compound, space group, system, theory, remark, result, expt.
CaLu2Au3, P4/mmm, -, SCAN+rVV10, -, volume per atom 21.4 Å³ per atom, -
YSc₂Ga₃N₆, P-3m1, -, PET-OMat-S (machine-learned potential), without LO-TO splitting, top zone-centre optical mode 644 cm^-1, -
Hg4Se3Te, Amm2, -, SevenNet-l3i5+D3(BJ) (machine-learned potential), -, E_form -0.15 eV/atom, -
ZnPt₂Ga, I4/mmm, -, r2SCAN, -, E_form -0.61 eV/atom, -
NbAu₂, Cmcm, -, PBEsol, -, polycrystalline P-wave velocity 4.223 km/s; polycrystalline shear wave velocity 1.998 km/s; ΘD (elastic) 260.7 K, -
AgAuI₂, P6₃/mmc, constrained to the KAuI₂ lattice, PBEsol, -, calculated Eg^dir 1.298 eV, -
VInAsF6, P3, on the lattice of VInSbF6, PBEsol, -, lowest Γ-point phonon frequency excluding acoustic modes (imaginary reported as negative) 80.22 cm^-1, -
CsRbBi₂S₄, C2, -, DSH, -, calculated Eg^dir 3.497 eV, -
Li2CdSnSeSTe2, Cm, -, PBEsol, -, lowest Γ-point phonon frequency excluding acoustic modes (imaginary reported as negative) 40.39 cm^-1, -
Li₂BeSi, F-43m, -, PBEsol, -, calculated Eg^dir 0.977 eV, -
Li2Be2PSb, P4mm, -, HSE06, -, calculated Eg 1.17 eV, -
SrH2PbO2BrCl, Cm, +1% uniaxial strain along [100], MS0, -, volume per atom 19.1 Å³ per atom, -
Ag2MnSiS3Se, Cm, -, MACE-MPA-0 (machine-learned potential), -, lowest Γ-point phonon frequency excluding acoustic modes (imaginary reported as negative) 40.73 cm^-1, -
CdZn₅S₄Se₂, P3m1, -, r2SCAN, -, E_form -0.90 eV/atom, -
B11 TiAg, P4/nmm, uniaxially strained by +2.4% along [110], BEEF-vdW, -, volume per atom 17.9 Å³ per atom, unstrained TiAg (P4/mmm): volume = 17.17 Å³/atom (diffraction)
ZrNbMo₄, P-3m1, -, HSEsol, without LO-TO splitting, top zone-centre optical mode 277 cm^-1, -
hcp Au, P6₃/mmc, uniaxially strained by -1% along [11-20], HSE06, "doubtful: the k-mesh, or the interpolation on it, may be too coarse; without LO-TO splitting", top zone-centre optical mode 142 cm^-1, -
Zr₂TiRh₉, P-3m1, -, GAM, -, density of states N(E) averaged over approximately EF ± 0.4 eV 1.017 states/eV per atom, -
NaBZrO4, I-4, -, PBEsol, -, elastic stiffness c13 30.92 GPa; elastic stiffness c33 86.94 GPa; elastic stiffness c44 18.75 GPa; Hill-averaged Poisson ratio 0.283; polycrystalline P-wave velocity 5.210 km/s; polycrystalline shear wave velocity 2.867 km/s, -
Au₂MnZrSe₄, Fmm2, -, r2SCAN, doubtful, conduction-band effective mass 0.32 m_e, -
SrRu₂O₆, P-31m, biaxially strained by -1.6% in the (10-10) plane, GAM, without LO-TO splitting, top zone-centre optical mode 625 cm^-1, "unstrained SrRu2O6 (layered hexagonal, Ru honeycomb, P-31m): highest zone-centre phonon = 632.5 cm⁻¹ (powder, 300 K, polarized Raman)"
Sr3Ca3GeO8, C2/m, +3% biaxial strain in the (001) plane, vdW-DF-C09, -, calculated Eg 1.98 eV, -
Hf3Rh2Pt, P4/mmm, -, rev-vdW-DF2, -, E_form -0.89 eV/atom, -
La2CuGeAl6, P4mm, -, HISS, -, density of states N(E) averaged over approximately EF ± 0.2 eV 0.371 states/eV per atom, -
TlIn3H4O4, P1, -, MACE-MPA-0+D3(BJ) (machine-learned potential), -, bulk modulus B0 33 GPa, -
CrB-type ScSi, -, uniaxially strained by -3% along [010], CHGNet 0.3.0 (machine-learned potential), -, lowest Γ-point phonon frequency excluding acoustic modes (imaginary reported as negative) 66.98 cm^-1, -
TaV₂MoO₆, R3, under an applied pressure of 5 GPa, PBEsol, doubtful: it relaxed to a cell whose proportions differ from the given one's by over 8%, lowest Γ-point phonon frequency excluding acoustic modes (imaginary reported as negative) 150.7 cm^-1, -
Rb₂AgIrCl₆, P-3m1, -, LDA, -, orientationally averaged effective hole mass (harmonic average) 2.001 m_e, -
stannite Cu2CdSnS4, I-42m, +2.4% uniaxial strain along [001], BEEF-vdW, -, lowest Γ-point phonon frequency excluding acoustic modes (imaginary reported as negative) 58.19 cm^-1, -
SrO2, Cmcm, "+2% biaxial strain in the (001) plane, other dimensions held", r2SCAN, -, lowest Γ-point phonon frequency excluding acoustic modes (imaginary reported as negative) 98.52 cm^-1; average ε∞ 2.616; mean long-wavelength refractive index 1.617, -
V2Co3, I4/mmm, -, LDA, -, volume per atom 10.8 Å³ per atom, -
Pt₄Pd, R-3m, -, PET-OMAD-S (machine-learned potential), without LO-TO splitting, top zone-centre optical mode 205 cm^-1, -